Calculated properties

| Crystal | Space group | Case | Method | Volume [Å³ per atom] | lab value |
|---|---|---|---|---|---|
| tetrataenite (NiFe) | - | - | PBE | 11.3 | volume = 11.49 Å³/atom (diffraction) |
| ordered Cd₀.₅Zn₀.₅Te | P3m1, No. 156 | at 1.5 gigapascals | PET-OMat-S+D3(BJ) (machine-learned potential) | 30.4 | - |
| InTaS₂Se₂ | Pm, No. 6 | +1% equibiaxial strain in (100) | LDA | 22.8 | - |
| tetragonal Ba122 | - | - | PBEsol | 18.8 | volume = 20.43 Å³/atom (293 K, diffraction) |
| Bi₄SbO₄Br | C2/m, No. 12 | - | PBE+D3(BJ) | 20.5 | - |
| GeSiN2O | Cm | -0.5% biaxial strain in the (001) plane | PBE | 13.1 | - |
| ordered Cd₀.₅Zn₂.₅P₂ | P4̄2m, No. 111 | - | LDA | 18.2 | - |
| Ca2ZrMnBi4 | P-4m2 | - | PBEsol | 27.2 | - |